Calculations on Ca3SiO in Pnma with r²SCAN yield a volume per atom of 20.9 Å³ per atom. As measured, it has a volume of 20.98 Å³/atom (diffraction).

Calculations on a Na(i)^× center in O3-sodium titanium disulfide (28 atoms/cell) with PBEsol+DMFT yield a largest long-lived d-shell local moment in the paramagnetic state of 0.545 Bohr magnetons and a largest instantaneous d-electron local moment of 1.601 Bohr magnetons.